Calculated properties

PBEsol predicts that NaLa2C3O9F [P-6m2] has an enthalpy of formation of -2.4 eV per atom. r2SCAN gives SrZrSb [I4/mmm] an enthalpy of formation of -0.8 eV per atom. optPBE-vdW gives CaPtCuSi2 [I-4m2] a density of states N(E) averaged over approximately EF ± 0.2 eV of 0.455 states/eV per atom. HISS predicts that Hg5S2Te3 [I-4m2] has a calculated VBM–CBM gap of 0.2 eV. LDA predicts that Cd2MgS2Te [I-4m2] (remark: doubtful) has a harmonic average of the effective mass of holes over crystal directions of 0.294 mₑ. PBEsol gives SiO2 [C2] a calculated direct gap Eg,dir of 5.683 eV. Measurements on SiO2 (P42/mnm) find an optical gap of 8.75 eV (single crystal, 290 K, optical absorption threshold). DD-RSH-CAM predicts that SrO2 [Cmcm] (-1% (001) biaxial strain) has a calculated direct gap Eg,dir of 7.636 eV. PBEsol predicts that La4Rh4PbSi3 [I4mm] has a min. optical phonon freq. at Γ (imag. as negative) of 67.06 cm⁻¹. MACE-MPA-0 (machine-learned potential) gives HgPb4S5 [R-3m] an enthalpy of formation of -0.4 eV per atom. r2SCAN predicts that Hf6VMoSi4 [C2/m] has a mass density of 10.65 g/cm^3, a mean nearest-neighbour distance of 2.772 Å, a unit-cell edge length a of 8.698 Å, a cell length b of 7.321 Å, a c lattice constant of 6.867 Å and a lattice parameter β (conventional cell) of 108.4 °. PBEsol predicts that Mg3Cu2ZnSi2 [P3m1] has a density of states N(E) averaged over approximately EF ± 0.2 eV of 0.292 states/eV per atom. PBEsol predicts that CaAu2Si [R-3m] has a Debye temperature from elastic constants of 215.1 K. BEEF-vdW gives CuAu-ordered CuInS2 (+3% (110) biaxial strain) a strain energy per atom of 7.259 meV per atom and a mean in-plane normal stress in the tension-positive convention of 1.752 GPa. PBEsol gives ZrO2 [Pnma] a min. optical phonon freq. at Γ (imag. as negative) of 61.56 cm⁻¹, a directionally averaged lattice thermal conductivity κL at 300 K of 13.56 W/m·K and an orientation-averaged phonon thermal conductivity at 300 K for isotopically pure material of 13.73 W/m·K. When ZrO2 (phase not stated) is measured, the thermal conductivity is 0.0195 W/(cm K), or 1.95 W/(m K) (ceramic, 298 K). AFQMC gives B2NSb [I-42d] a cohesive energy Ec of 4.571 eV per atom. r2SCAN gives K2NiF4-type Ba2SnO4 (uniaxial strain ε = +1% along [110]) a cell volume per atom of 17 Å3/atom. When unstrained Ba2SnO4 (I4/mmm) is measured, the volume is 16.17 Å³/atom (diffraction).